Q: What does the Boltzmann equation for a metal (r2SCAN, scaled by Ziman's formula, with PBEsol's spin-orbit correction) give for LiPd8Sb2 in Immm?
A: The phonon contribution to the resistivity at 77 K from Ziman's formula with the r2SCAN functional and any spin-orbit coupling (SOC) correction is 2.27 uOhm cm.

Task: estimate the DFT-r2SCAN result for the (1 0 0) surface plane of Sr2TmNbO6 in Imm2.
Answer: surface energy γ 1.10 J m⁻²

Task: estimate the r2SCAN+rVV10 result for YSc2Te in Cmcm.
Answer: ΔEf -0.75 eV per atom

Q: What does DFT-r2SCAN give for LiLa3MnO7 in P21/m?
A: The maximum magnetic moment on an individual atom is 2.39 μ_B, the magnetisation μ0M is 0.00 T and the FM stabilisation energy against the most favourable competing order is -7 meV per magnetic atom.

Q: What does r2SCAN+DMFT at 600 K with no U on the anions, paramagnetic, from the conductivity under 0.5 eV give for Ti3WN4 in Pm-3m?
A: The DMFT plasma frequency from the optical conductivity below 0.5 eV is 8.11 eV.

Task: estimate the r2SCAN+rVV10, for the best-conducting or the mean polarisation result for YTh3 in C2/m.
Answer: ħω_p of the lowest plasmon (most conductive polarisation or polarisation average) 12.10 eV

Task: estimate the r2SCAN with independent particles and HSE06's gap result for LiCa3RuO6 in R-3c (gap: HSE06, wavelength: 193, thickness: 500).
Answer: variation of the optical absorption onset with polarisation 0.02 eV, absorption coefficient at 193 nm 19.99 per μm, theoretical maximum solar cell efficiency for a film 500 nm thick 5.6 %, high-frequency dielectric constant ε∞ in the independent-particle approximation 4.71 and Abbe's number 7.3

Task: estimate the DFT-r2SCAN result for aluminum nitride (AlN).
Answer: lattice contribution to the thermal conductivity at 300 K, maximized over direction (Boltzmann equation, r2SCAN functional) 341.64 W/m-K

Task: estimate the PBEsol, with HSE06's band energies result for BeSnP2 in I-42d.
Answer: acoustic scattering fraction of the p-type resistivity ρac/ρ (nearest 5%) 10 %, hole transport relaxation time τh 99 fs, μp ∥ c (uniaxial crystal) 370 cm²/(V s), μp along the axis of maximum hole mobility, from full matrix elements 440 cm²/(V s), abs(S) at nh = 10¹⁸ cm⁻³ (same model) 380 μV K⁻¹ and valence-band DOS mass m*_DOS based on HSE06 band energies 0.46 m_e

Q: What does r2SCAN+rVV10 give for Mg2HgTe3 in Cc?
A: The lattice contribution to the thermal conductivity at 300 K, maximized over direction (Boltzmann equation, r2SCAN functional) is 1.27 W/m-K.

Q: What does DFT-r2SCAN give for CaZnSn in P63mc?
A: The bulk elastic modulus is 52 GPa.

Task: estimate the AMSET without the carriers' screening of phonons (r2SCAN's bands fitted to HSE06's, with spin-orbit coupling) result for PtSnTe in P213.
Answer: n-type Seebeck coefficient S (10¹⁹ cm⁻³, 600 K, AMSET) -85 μV K⁻¹, inverse electron lifetime due to polar phonons in the impurity-free crystal at 600 K 26.4 per ps, ratio of POP to total scattering rate for electrons in the pristine crystal at T = 600 K 92 % and electron conductivity σn at 600 K (10¹⁹ electrons/cm³, AMSET) 228 S/cm

Task: estimate the DFT-r2SCAN result for CaNd6Se8 in Fm-3m.
Answer: ΔEf -2.19 eV per atom

Task: estimate the BSE on r2SCAN result for CsPN2 in Cmce.
Answer: N K-edge linear dichroism 2.09 Mb and energy of the first N K-edge peak below the conduction band minimum (BSE) -0.2 eV

Task: estimate the Boltzmann equation in r2SCAN+rVV10, with Hf's mass set to 47.9 result for HfS3 in P21/m (temperature: 300, mass of: Hf, mass: 47.9).
Answer: off-diagonal share of the phonon thermal conductivity at 300 K from r2SCAN Boltzmann transport with one atomic species assigned a different mass 1.00 %, four-phonon contribution to the total scattering rate of heat-carrying phonons at 300 K with one element's mass modified (BTE, r2SCAN) 9.0 %, phonon mean free path at 50% cumulative lattice thermal conductivity at 300 K (BTE, r2SCAN, one element's mass changed) 58.4 nm, BTE-calculated LTC along the a axis at 300 K using r2SCAN with one element assigned a different mass 12.99 W/m-K, κL along b at 300 K (r2SCAN, phonon BTE, modified mass for one element) 22.75 W/m-K and c-axis lattice thermal conductivity at 300 K from the Boltzmann transport equation in r2SCAN with the atomic mass of one element altered 2.16 W/m-K

Task: estimate the DFT-r2SCAN result for Sc4Rh7Ge6 in Im-3m.
Answer: ΔEf -0.98 eV per atom

Q: What does DFT-r2SCAN give for Lu5Ni2Sb in I4/mcm?
A: The ΔEf is -0.56 eV per atom.

Q: What does Meep, on r2SCAN give for Cu5Zn2Si in I4/mmm?
A: The extinction ratio of the wire-grid polariser at a wavelength of 365 nm is 24.6 dB and the WGP transmission T (λ = 365 nm) is 66 %.

Q: What does r2SCANh give for strontium indium sulfide (SrIn2S4) in Fddd?
A: The computed energy band gap is 3.29 eV.

Q: What does DFT-HSE06 give for Al4B6O15 in R3?
A: The ΔEf is -2.78 eV per atom.

Q: What does r2SCAN+rVV10 give for the (1 0 -2) surface plane of neodymium disulfide (NdS2) in P21/c?
A: The surface energy γ is 0.88 J m⁻².

Task: estimate the r2SCAN+rVV10 result for the (1 0 2) surface plane of HgCd3Te4 in I-42m.
Answer: surface energy γ 0.34 J m⁻²

Q: What does DFT-r2SCAN give for the (1 0 0) surface plane of La4Ti5Si4O22 in C2/m?
A: The surface energy γ is 1.29 J m⁻².

Q: What does HSE06, on the structure from r2SCAN give for SrLaMgRuO6 in P21?
A: The high-frequency dielectric constant is 4.81.

Q: What does Boltzmann equation in the hybrid HSE06 give for X2-yttrium orthosilicate in C2/c?
A: The wave-like tunneling fraction of κL at 300 K from the Boltzmann transport equation with HSE06 is 12.93 %, the lattice thermal conductivity anisotropy ratio κ_max/κ_min at 300 K (BTE, HSE06) is 1.12, the lattice thermal conductivity along the least conductive direction at 300 K (BTE, HSE06) is 3.55 W/m-K, the average phonon linewidth-to-frequency ratio at 300 K from the Boltzmann transport equation with HSE06 is 1.80 %, the direction-averaged lattice thermal conductivity κ_lat at 300 K from the HSE06 phonon BTE is 3.81 W/m-K and the isotropically averaged κph for 20 nm grains at 300 K at the HSE06 level is 1.93 W/m-K.
In experiments on it, the thermal conductivity is 4.4 W/(m K) (295 K).

Q: What does DFT-HSE06 give for β-gallium oxide in C2/m?
A: The largest principal value of the lattice thermal conductivity tensor at 300 K (HSE06, phonon BTE) is 20.67 W/m-K.

Q: What does DFT-r2SCAN give for Ti6SnSb in Pm-3?
A: The modulus of rigidity is 61 GPa and the Young's modulus (Y) is 155 GPa.

Q: What does DFT-r2SCAN give for NiTa8C4S8 in R-3m?
A: The computed energy band gap is 0.00 eV.

Q: What does r2SCAN+rVV10 give for MoTeSe in P-3m1?
A: The bulk elastic modulus is 44 GPa.

Q: What does DFT-HSE06 give for indium(III) telluride (In2Te3) in Cc?
A: The computed smallest direct gap is 1.31 eV.
Experiment gives In2Te3 (F-43m) a smallest direct gap of 1.14 eV (298 K).

Q: What does DFT-r2SCAN give for Y3AlC in Pm-3m?
A: The average 400–700 nm optical absorption per particle volume for a small spherical nanoparticle in water is 12.0 μm² per μm³.

Task: estimate the DFT-r2SCAN result for Mg2Cu3Be in P63/mmc.
Answer: ΔEf -0.12 eV per atom